DFT results

DFT (LDA) run on double perovskite Sr2AlTaO6 [Fm-3m] finished: calculated energy gap = 3.58 eV
N12-SX run on ordered Ge0.75Si0.25 [P3m1], -2% biaxial strain in the (0001) plane finished: calculated smallest valence-to-conduction band gap at the same k-point = 1.058 eV
DFT-PBEsol run on Cs4BaSr3As2Sb2 [Fmm2] finished: average electron effective mass = 0.22 m0
DFT-r2SCAN run on CuCd2GaS4 [I-4] finished: orientationally averaged effective hole mass (harmonic average) = 0.450 m0
MACE-MPA-0 (machine-learned potential) run on BaMn2Sn2 [I4/mmm] finished: V/N = 26.3 A^3/atom
SevenNet-0 (machine-learned potential) run on ordered Pd3In1.5Ga0.5Hf [Cmmm] finished: V/N = 17.8 A^3/atom
GFN1-xTB (tight binding) run on ordered PbSe0.5S0.25Te0.25 [Cm], +2% uniaxial strain along [001] (remark: without LO-TO splitting) finished: ω_max(Γ) = 243 cm-1
DFT-HSE06 run on TiMnCoSn [F-43m] finished: minimum optical phonon frequency ω_min at the Γ point (imaginary modes negative) = 235.2 cm-1
Stillinger-Weber (force field) run on zincblende zinc(II) sulfide [F-43m], +1.5% shear strain between [110] and [001] finished: strain-induced change in total energy = 0.329 meV per atom, τ = 0.362 GPa
LDA (VWN) run on Nb3Si2 [P4/mbm] finished: density of electronic states g(E) within roughly 0.4 eV on either side of the Fermi level = 0.601 states/eV per atom
PET-OMat-S+D3(BJ) (machine-learned potential) run on magnesium sulphide [P63mc] finished: V/N = 22.2 A^3/atom [lab value: MgS (Fm-3m): volume = 17.61 Å³/atom (diffraction)]
DFT-r2SCAN run on Cu2ZrP2 [P-3m1], +4.5% uniaxial strain along [0001] (remark: without LO-TO splitting) finished: ω_max(Γ) = 327 cm-1
PBEsol+DMFT run on ordered Hf0.5Zr0.5RuP [P-4m2] finished: calculated energy gap = 0.00 eV
MACE-MPA-0 (machine-learned potential) run on Zr4CuZn [P4/mmm] finished: enthalpy of formation = -0.17 eV/atom
DFT-PBEsol run on FeRh2Sn [I4/mmm] (remark: not the ground state) finished: magnetic moment = 0.00 μB per atom [lab value: saturation moment per atom = 0.76 μB (tetragonally distorted Heusler, from low-field study)]
GW (G₀W₀@PBE) run on NiAl2 [Fm-3m] finished: density of electronic states g(E) within roughly 0.2 eV on either side of the Fermi level = 0.498 states/eV per atom, average electron speed at the Fermi level = 7.591 10⁵ m/s